At the HSE06 level, VInSrBaO6 (space group F-43m) (remark: doubtful: it includes the strain energy of another functional's geometry) shows a formation energy of -2.51 eV atom⁻¹.

At the r2SCAN level, GeSi4C2 (space group R3m) (+1.5% biaxial strain in the (0001) plane, other dimensions held) shows a mean density of states in a window of roughly ±0.4 eV centred on EF of 0.145 states/eV per atom, an E(ε) − E(0) of 4.760 meV per atom and an average in-plane stress (σxx + σyy)/2 (tensile > 0) of 3.434 GPa.

At the r2SCAN+rVV10 level, OsS2Br12 (space group C2/m) (on the lattice of OsSe2Br12) shows an avg. NN distance rNN of 2.351 Å and an average S-site bond length (3 nearest neighbors) of 2.254 Å.

According to r2SCAN, IrPb2O4 (space group P4/mmm) (remark: doubtful: a missing or small moment may come from starting with too little spin, or none) has a cell volume per atom of 16.4 Å^3/atom.

According to r2SCAN, Nb3VSe10 (space group Pm) has a cell volume per atom of 28.0 Å^3/atom.

According to mBEEF, CuRh2ScB (space group P4/mmm) has a mean density of states in a window of roughly ±0.2 eV centred on EF of 0.291 states/eV per atom.

At the PBEsol level, Co5Ta3 (space group Cmmm) (at a pressure of 16 GPa) shows a cell volume per atom of 12.0 Å^3/atom.

At the PET-OMat-S (machine-learned potential) level, ScIn3C3 (space group P63/mmc) shows a cell volume per atom of 15.8 Å^3/atom.

At the PBEsol level, PtRhScLi (space group F-43m) shows a formation energy of -0.77 eV atom⁻¹.

According to PET-MAD-S 1.6 (machine-learned potential), In5N4P (space group R3m) has a second-order elastic constant C44 of 35.97 GPa, a ν_VRH of 0.337, a Vickers hardness (empirical model) of 6.342 GPa, a polycrystalline P-wave velocity of 5.182 km/s, a vt (polycrystal) of 2.572 km/s and an elastic Debye temperature θD of 332.4 K.

According to BLYP, Pt9FeV2 (space group P4/mmm) (remark: doubtful: it includes the strain energy of another functional's geometry) has a formation energy of -0.30 eV atom⁻¹.

At the r2SCAN level, Pt4RhNi3 (space group I4/mmm) shows a mean density of states in a window of roughly ±0.2 eV centred on EF of 1.077 states/eV per atom, a spin polarisation near the Fermi level of -50.27 % and a maximum atom-resolved spin moment of 0.988 μB.

At the PBEsol level, NbCs2I6 (space group Fm-3m) shows a polycrystalline P-wave velocity of 2.025 km/s, a vt (polycrystal) of 1.130 km/s and an elastic Debye temperature θD of 109.0 K.

Experimentally, UAs2 (P4/nmm) has a volume of 21.15 Å³/atom (diffraction). At the r2SCAN level, UAs2 (space group P4/nmm) (remark: doubtful) shows a cell volume per atom of 22.0 Å^3/atom.

According to LDA, Co2Cu2Ni3 (space group C2/m) (remark: doubtful: it includes the strain energy of another functional's geometry) has a formation energy of 0.07 eV atom⁻¹.

At the r2SCAN level, V6NiGa (space group Pm-3) shows a calculated band gap of 0.00 eV.